Simulation summary

Q: What does DFT (r2SCAN) give for WCo3 (I4/mmm) (remark: doubtful)?
A: The volume is 11.4 Å³ per atom.
Experimentally, WCo3 (P63/mmc) has a volume of 11.69 Å³/atom (diffraction).

Q: What does optB88-vdW give for Pt3B (P2221)?
A: The density of states within about 0.4 eV of the Fermi level is 0.469 states/eV per atom.

Task: estimate the DFT (r2SCAN) result for ZnCdAs2O7 (P1).
Answer: electron effective mass 0.30 electron masses

Q: What does DFT (PBEsol) give for BaMg2Au(11-20) (R3m) (7.2 Å film)?
A: The density of states within about 0.2 eV of the Fermi level is 0.623 states/eV per atom.

Task: estimate the hybrid DFT (HSE06) result for the (010) surface of Pb4AsI5 (C2/m) (8.9 Å film).
Answer: mean distance to the nearest neighbour 2.972 Å, distance between the film's outermost nuclei 7.434 Å and shortest distance between two atoms 2.830 Å

Q: What does optB88-vdW give for Sb substituting for Ta in Ta2Pt3S2Se8 (P-1) (1 in 4)?
A: The density of states within about 0.4 eV of the Fermi level is 0.229 states/eV per atom.

Q: What does r2SCAN+SOC give for HfAuAg(110) (P4/mmm) (5.0 Å film)?
A: The density of states within about 0.2 eV of the Fermi level is 0.515 states/eV per atom.

Task: estimate the vdW-DF2 result for Zn on the Ga site (Zn(Ga)) in Mg5GaSn (P4/mmm) (1 in 8) (remark: doubtful: it includes the strain energy of another functional's geometry).
Answer: substitution energy 0.04 eV